DFT results

We ran vdW-DF-cx on the (11-20) surface of TaNbN2 [P-6m2] (8.8 Å film) and found that its N(E) within ~0.2 eV of E_F is 0.525 states/eV per atom.
When CsK3Cl4 [R-3m] is calculated with DFT-PBE, the unit-cell parameter a is 4.609 Å, the c-axis length is 45.50 Å, the theoretical density is 2.333 g/cm^3, the average nearest-neighbor distance is 3.239 Å and the shortest interatomic distance d_min is 3.209 Å.
When ordered Cd₀.₈Zn₀.₂Se₀.₈Te₀.₂ [No. 8] is calculated with DFT-PBE, the unit-cell parameter a is 7.580 Å, the unit cell dimension b is 4.376 Å and the c-axis length is 18.14 Å.
We ran DFT (LDA) on 3C-silicon carbide(110) surface (7.7 Å slab, dangling bonds saturated with H) and found that its surface energy referenced to the bulk and molecular H₂ is -0.234 J m-2.
We ran WC on the (010) surface of SiGe2N4 [P21/m] (7.6 Å film) (remark: doubtful: it includes the strain energy of another functional's geometry) and found that its surface energy γ is 2.34 J m-2.
We ran DFT-r2SCAN on ordered Ga₀.₈Al₀.₂P(100) surface [No. 44] (5.8 Å thick layer) and found that its surface energy γ is 1.00 J m-2.
We ran rev-vdW-DF2 on a neutral iridium antisite on the tellurium site (site 2 of 2) in Ir₃Te₄Se₄ [No. 2] (33 atoms/cell) and found that its N(E) within ~0.4 eV of E_F is 0.394 states/eV per atom.
When ordered Al₀.₃₇₅In₀.₁₂₅Ga₀.₅Sb [No. 1] is calculated with DFT-PBEsol, the theoretical density is 5.090 g/cm^3, the average nearest-neighbor distance is 2.659 Å, the unit-cell parameter a is 8.398 Å, the unit cell dimension b is 8.399 Å, the c-axis length is 8.717 Å and the In–neighbour distance averaged over the 4 closest atoms is 2.777 Å.
When Ca₆Ge₂SO [No. 12] is calculated with DFT-PBEsol, the O–neighbour distance averaged over the 6 closest atoms is 2.391 Å and the S–neighbour distance averaged over the 6 closest atoms is 2.651 Å.
We ran DFT-PBE on a (11-20) film of HgIn (about 7 Å thick, with Ag for the outermost Hg) and found that its calculated E_gap is 0.00 eV.
We ran DFT-PBEsol on ordered PtGe₀.₅Si₀.₅(010) surface [No. 11] (5.5 Å thick layer) and found that its N(E) within ~0.2 eV of E_F is 0.472 states/eV per atom.
When CuGaIBr₃ [No. 8] is calculated with vdW-DF-cx (remark: doubtful: the cell and its end members may not have kept one structure), the ΔH_mix relative to CuGaBr₄ (C2/m) and CuGaI₄ (C2/m) is 14.35 meV per atom.
When a phosphorus substitutional on silicon (site 2 of 2) in Ge₅Si [No. 156] (1 in every 6 substituted) is calculated with SevenNet-0 (machine-learned potential), the substitution energy is 0.06 eV.
We ran DFT-HSE06 on carbon (C) [No. 69] and found that its calculated energy of the lowest unoccupied state relative to the highest occupied state is 0.073 eV.
When a sheet of alpha-GeSe [Pnma] (1 layer) is calculated with DFT-HSE06, the E_vac − E_VBM is 4.79 eV. As measured, GeSe (orthorhombic (GeS-type, Pnma)) has an ionisation energy of 5.47 eV (photoemission).
We ran DFT (LDA) on the (11-20) surface of CaAlAs [P3m1] (4.0 Å film) and found that its CBM depth below vacuum is 3.02 eV.
When the (010) surface of Li4AlTaO6 [Amm2] (15.5 Å film) is calculated with vdW-DF-C09 (remark: doubtful: it includes the strain energy of another functional's geometry), the surface energy γ is 0.79 J m-2.
We ran DFT-PBEsol on a neutral lithium vacancy in Li₂MgPb [No. 225] (32 atoms/cell) (remark: doubtful) and found that its N(E) within ~0.4 eV of E_F is 0.249 states/eV per atom.
When germanium diselenide (GeSe₂) [No. 43] is calculated with DFT-PBE, the atomic volume is 29.6 Å^3/atom.
When SrPbTiSnO6 [F-43m] is calculated with MACE-MPA-0 (machine-learned potential), the atomic volume is 13.1 Å^3/atom.
We ran DFT-HSE06 on the (010) surface of Ge2ScSbTe5 [Cm] (11.9 Å film) and found that its calculated smallest direct gap is 1.198 eV.
When ordered Al₀.₇₅Ga₀.₂₅As [No. 215] is calculated with DFT-PBE, the atomic volume is 23.7 Å^3/atom.
We ran DFT-PBE on a neutral O vacancy (site 1 of 2) in SiO2 [Pna21] (24-atom cell, Si-rich) and found that its ΔE_f is 0.81 eV.
We ran DFT-PBE on Sc₂SiGeO₇ [No. 8] and found that its ΔE_f is -2.84 eV atom⁻¹.
When a gallium substitutional on silicon in ordered Ge₁.₅Si₁.₅N₄ [No. 174] (1 in every 6 substituted) is calculated with DFT-PBEsol, the unit-cell parameter a is 7.891 Å, the c-axis length is 3.011 Å, the ⟨d⟩ from the doped site to its 4 NNs is 1.880 Å and the ΔV_atom/V_atom is 2.381 %.
We ran DFT-r2SCAN on a neutral copper vacancy in ThCu₂Si₂ [No. 139] (25 atoms/cell) and found that its mean radial shift ⟨Δr⟩ of the defect's first neighbours (negative if inward) is -0.051 Å and its largest displacement magnitude among host-lattice atoms is 0.055 Å.
We ran r2SCAN+rVV10 on a neutral titanium antisite on the gold site in β-Ti₃Au (32-site supercell, μ_Ti at the Ti-rich limit) (remark: doubtful: it includes the strain energy of another functional's geometry) and found that its ΔE_f is 0.82 eV.
We ran DFT-r2SCAN on an antimony substitutional on selenium in ordered Mg₀.₅Zn₀.₅S₀.₇₅Se₀.₂₅ [No. 156] (1 in every 4 substituted) (remark: doubtful: the moment doesn't fit the electron count, so bands are partly filled on this k-mesh) and found that its total magnetization of the cell is 0.556 μ_B and its largest atomic spin magnetic moment is 0.107 μ_B.
When a boron substitutional on beryllium in SiS2-type beryllium bromide (doped with 10% boron) is calculated with PBE+D3(BJ) (remark: doubtful: the cells may differ in a second way, such as a distortion that only some of them made, so their differences needn't come from the stated change), the ⟨d⟩ from the doped site to its 4 NNs is 2.227 Å.
When a slab model of the (010) surface of digallium triselenide (Ga₂Se₃) (approx. thickness 12 Å, S instead of the outermost Se) is calculated with DFT-PBEsol, the CBM depth below vacuum is 4.30 eV.
When the (10-10) face of lanthanum scandate (LaScO₃) [No. 194] (12.9 Å thick layer) is calculated with DFT-PBEsol, the average nearest-neighbor distance is 2.104 Å, the slab thickness between the outermost nuclei is 11.82 Å and the shortest interatomic distance d_min is 1.963 Å.
We ran SevenNet-0 (machine-learned potential) on a neutral silicon antisite on the germanium site in GeSi₅ [No. 44] (30-site supercell, μ_Si at the Si-rich limit) and found that its ΔE_f is 0.01 eV.